compound, space group, case, method, remark, V/N [Å3/atom], experiment
C14H8ClNO2, P212121, under 1.5 GPa, r²SCAN+D3(BJ), -, 9.4, "C14H8ClNO2 (P212121) at ambient pressure: volume 10.99 Å³/atom (294 K, diffraction)"
Pd12AuSn3, P4/mmm, -, PBEsol, -, 15.6, -
VTaSiC3, P3m1, under uniaxial strain of -1% in the [1-100] direction, r²SCAN, -, 11.9, -
Mn4GaAlN2, P-6m2, -, optPBE-vdW, -, 10.9, -
arsenopyrite-type IrN2, -, biaxially strained by -2.25% in the (100) plane, PBEsol, -, 8.8, -
C10HgMn2O10, P-1, under 1.5 GPa, r²SCAN+rVV10, -, 13.6, C10HgMn2O10 (P-1) at ambient pressure: volume 16.19 Å³/atom (diffraction)
InSbSeTe2, R3m, under 4 GPa, LDA, -, 26.1, -
CoB2SnO6, R-3, -, r²SCAN, -, 9.6, -
MnCo2In, Fm-3m, -, rSCAN, -, 13.4, -
C16H10ZnN4S4, C2, biaxially strained by +1% in the (010) plane, r²SCAN+D3(BJ), -, 12.1, -
C12H14Ru, P212121, under 4.5 GPa, HSE06+D3(BJ), doubtful: the cell isn't fully relaxed, 7.0, "C12H14Ru (P212121) at ambient pressure: volume 8.68 Å³/atom (100 K, diffraction)"
C16H12N8Se2, P-1, -, HSE06+D3(BJ), doubtful: the cell isn't fully relaxed, 10.5, -
thortveitite-type In2Si2O7, -, -, PBEsol, -, 12.1, "volume 11.89 Å³/atom (300 K, diffraction)"
Cu2HgZrS2Te2, C2, -, PET-OMat-S (machine-learned potential), -, 25.9, -
Y2Pt3Pd3, Pmmm, -, r²SCAN, -, 17.2, -
RhCo2Ni2Al5, P4/mmm, -, TM, doubtful: the cell isn't fully relaxed, 11.8, -
URhSn5, P4/mmm, -, LDA, -, 22.1, -
LaScAl2O6, P-3m1, under uniaxial strain of +1% in the [11-20] direction, r²SCAN, -, 11.9, -
Ag2InGaGeO6, C2, -, r²SCAN, -, 13.6, -
TaMo3S7Se, Cm, -, rVV10, -, 19.2, -
ScAl2Ga2N5, I-4m2, biaxially strained by -1% in the (001) plane, HSE06, -, 11.4, -
Ca2HgO3, Immm, -, TM, -, 14.1, -
Pt3Cu4Sn, C2/m, -, PET-OMat-S (machine-learned potential), -, 14.5, -
Ba3SiS4O, R3m, -, PBEsol, -, 27.3, -